Computed values

Crystal  Space group  System  Method  Remark  Result  observed
ordered Hg₀.₅Zn₀.₅Te  R3m  +3.6% (11-20) biaxial strain, out-of-plane dimension fixed  MACE-MPA-0 (machine-learned potential)  -  E(ε) − E(0) 22.60 meV atom⁻¹; average in-plane stress (σ_xx + σ_yy)/2 (tensile > 0) 2.795 GPa  -
Fe₃Co  Cmmm  -  LDA (VWN)  -  theoretical VBM–CBM gap 0.00 eV  -
ordered AlIn₀.₅Ga₀.₅Se₃  R3  -  HSE06@PBE  -  theoretical minimum vertical band gap 1.292 eV  -
NiBr₃  R-3  -  DFT (PBE)  -  largest local magnetic moment (spin contribution) 0.715 μ_B  -
zinc-blende HgS  -  -  PBE0  -  theoretical VBM–CBM gap 0.54 eV  HgS (F-43m): optical gap 0.54 eV (film, absorption edge from transmission and reflection)
cubic SrTiO₃  Pm-3m  -  PBE0  -  theoretical minimum vertical band gap 4.356 eV  smallest direct gap 3.75 eV (perovskite, ellipsometry)
paraelectric LiNbO3  R-3c  -  SevenNet-0+D3(BJ) (machine-learned potential)  -  ΔH_f -2.52 eV atom⁻¹  LiNbO3 (rhombohedral, R3c): formation enthalpy -1342 kJ/mol (powder, 298 K, oxide melt solution calorimetry with thermochemical cycle)
B1 VC  -  -1.6% (001) biaxial strain  DFT (PBEsol)  -  near-Fermi-level density of states (DOS, window half-width ≈ 0.2 eV) 0.531 states/eV per atom; ⟨v_F⟩ 4.874 10⁵ m/s; E(ε) − E(0) 12.46 meV atom⁻¹; average in-plane stress (σ_xx + σ_yy)/2 (tensile > 0) -13.62 GPa  -
CaFeSi2O6  C2/c  -2% biaxial strain in the (100) plane  DFT (PBEsol)  -  net magnetization 0.40 Bohr magnetons per atom  -
ZrWO₅  I4mm  P = 3 GPa  DFT (PBEsol)  -  unit cell dimension a 5.283 Å; lattice parameter c 9.549 Å; calculated density 4.424 g/cm^3; average nearest-neighbor distance 1.859 Å; distance from zirconium to the closest atom in its first coordination shell 1.986 Å; largest Zr–ligand distance in the first coordination shell 2.008 Å  -
cubic perovskite CsCdF₃  -  -  DFT (PBEsol)  -  average volume per atom 17.7 A^3/atom  -
ordered Zr₀.₅Ti₀.₅N  R-3m  P = 20 GPa  DFT (r2SCAN)  -  near-Fermi-level density of states (DOS, window half-width ≈ 0.2 eV) 0.352 states/eV per atom  -
Ta₂NbCrN₄  P3m1  -  DFT (PBE)  doubtful  unit cell dimension a 3.194 Å; lattice parameter c 11.28 Å; calculated density 9.377 g/cm^3; average nearest-neighbor distance 1.957 Å; distance from nitrogen to the closest atom in its first coordination shell 1.845 Å; largest N–ligand distance in the first coordination shell 2.178 Å  -
Ag₂CuSn  P3m1  P = 8 GPa  MACE-MPA-0 (machine-learned potential)  -  average volume per atom 17.3 A^3/atom  -
ordered Cd₀.₈Hg₀.₂Se₀.₄Te₀.₆  Imm2  -  Stillinger-Weber (force field)  -  B_0 46 GPa  -
Al₂Au  I4/mcm  +1.5% (110) biaxial strain  DFT (PBE)  -  near-Fermi-level density of states (DOS, window half-width ≈ 0.2 eV) 0.360 states/eV per atom  -